DFT results

In the lab, InSb (sphalerite, F-43m) at ambient pressure shows a band gap of 0.17 eV (300 K, direct). Within r2SCAN+D3(BJ), wurtzite InSb (P6_3mc) (at 1 GPa) is found to have a computed smallest valence-to-conduction band gap at the same k-point of 0.183 eV.
Within HSE06+D3(BJ), C5H6N2O5 (P-1) (at 1 GPa) is found to have a computed smallest valence-to-conduction band gap at the same k-point of 3.785 eV and a hole eff. mass (directional harmonic avg.) of 2.014 m_e.
Within HSE06+D3(BJ), TiPt2Se6 (C2/m) is found to have a computed smallest valence-to-conduction band gap at the same k-point of 0.862 eV.
Within HSE06, Pb4H8N2S2 (C2/c) is found to have a computed smallest valence-to-conduction band gap at the same k-point of 2.251 eV and a hole eff. mass (directional harmonic avg.) of 0.540 m_e.
Within r2SCANh, Al8P4As3Sb (P3m1) is found to have a computed smallest valence-to-conduction band gap at the same k-point of 1.399 eV.
Within r2SCANh, C14H6Br2O2 (P-1) (at 2 GPa) is found to have a computed smallest valence-to-conduction band gap at the same k-point of 1.850 eV.
Within r2SCANh+SOC, cubic PbZrO3 (Pm-3m) is found to have a computed smallest valence-to-conduction band gap at the same k-point of 3.113 eV and a 50th-percentile optical transition energy of 6.617 eV.
Within r²SCAN, Cs3Rb2CuBiSb (R3m) is found to have a computed smallest valence-to-conduction band gap at the same k-point of 1.408 eV.
Within r²SCAN, ZnCdTe2 (P-4m2) is found to have a computed smallest valence-to-conduction band gap at the same k-point of 1.363 eV.
When BaTiO3 (tetragonal, P4mm) is measured, the smallest direct gap is 3.05 eV (single crystal, 298 K, from k^2 extrapolation, optical absorption edge). BaTiO3 (I4/m) was studied in r²SCAN, where its computed smallest valence-to-conduction band gap at the same k-point equals 2.990 eV.
Ag2CdSiS2Se2 (C2) (+1.6% isotropic strain within the (001) plane) was studied in HSE06, where its computed smallest valence-to-conduction band gap at the same k-point equals 1.880 eV and its 50th-percentile optical transition energy equals 6.494 eV.
Within r2SCAN+D4, C15H7Cl2N4O2 (P2_1/c) (at 2 GPa) is found to have a computed smallest valence-to-conduction band gap at the same k-point of 0.335 eV.
Experiment gives Ba2BiTaO6 (R-3) a band gap of 3.2 eV (film, 40 nm, optical absorption). Ba2BiTaO6 (C2/m) (ε_[001] = -0.75%, uniaxial) was studied in GW (G0W0 from HSE06), where its computed smallest valence-to-conduction band gap at the same k-point equals 3.887 eV and its 50th-percentile optical transition energy equals 8.355 eV.
InTaO4 (Cmcm) was studied in optB88-vdW, where its computed smallest valence-to-conduction band gap at the same k-point equals 3.018 eV.
Within GW (G0W0 from PBE), antifluorite Li2S (Fm-3m) is found to have a computed smallest valence-to-conduction band gap at the same k-point of 6.132 eV.
ferruccite (NaBF4) (Cmcm) (+1.2% uniaxial strain along [001]) was studied in HSE06@PBE, where its computed smallest valence-to-conduction band gap at the same k-point equals 10.54 eV.